First-principles data

formula & space group & measured & method & remark & calculated VBM–CBM gap [eV] \\
\hline
Fr4SnTe4 & I-42m & - & HSE06 & - & 2.2 \\
PbCd$_{3}$O$_{6}$H$_{4}$F$_{2}$ & P2/m & - & HSE06 & - & 1.9 \\
Ga$_{3}$Cd$_{2}$P$_{3}$Se$_{2}$ & Cmc2$_{1}$ & - & r2SCAN+rVV10 & - & 0.3 \\
Nb$_{2}$B & I4/mcm & - & r2SCAN & - & 0.0 \\
BiZn$_{3}$ & Pm-3m & - & r2SCAN+rVV10 & - & 0.0 \\
NbLa$_{2}$O$_{5}$ & P2$_{1}$/c & - & r2SCAN & - & 0.2 \\
Mn$_{3}$YO$_{5}$ & P3m1 & - & HSE06 & - & 1.6 \\
K3DyF6 & Fm-3m & - & HSE06 & 4f levels left out & 7.9 \\
tellurite (tellurium dioxide) & - & optical gap 3.7 eV (optical absorption) & HSE06 & - & 3.3 \\
Pt$_{4}$Ge & P-1 & - & r2SCAN & - & 0.0 \\
K3FeO2 & P41212 & - & r2SCAN & - & 1.9 \\
K$_{2}$FrAs & P-3m1 & - & HSE06 & - & 0.5 \\
Ga$_{3}$NbB$_{2}$ & Pmm2 & - & r2SCAN & - & 0.0 \\
Nb3N2 & R-3c & - & PBEsol & - & 0.0 \\
TlAsO$_{3}$ & P2$_{1}$ & - & r2SCAN & - & 3.4 \\
SnCoF$_{7}$ & P-1 & - & r2SCAN+U+rVV10 & - & 2.8 \\
Mn$_{2}$Ba$_{2}$O$_{5}$ & Ama2 & - & HSE06 & - & 3.1 \\
TlCd5O(OH)6F5 & Pm & - & r2SCAN+rVV10 & - & 1.3 \\
In2Te3 & Cc & In2Te3 (α, F-43m): band gap 1.2 eV (0 K) & G0W0 with spin-orbit coupling & - & 1.3 \\
Au$_{2}$Ag$_{6}$Te$_{3}$S & C2 & - & HSE06 & - & 0.7 \\
GeNbO$_{3}$F & P2$_{1}$/c & - & HSE06 & - & 3.6 \\
Li5AsO & P21/m & - & HSE06 & - & 2.1 \\
Fe4GeO8 & R3m & - & HSE06 & - & 2.1 \\
Pr$_{2}$Cd$_{6}$O$_{10}$ & P-1 & - & r2SCAN & 4f levels left out & 0.1 \\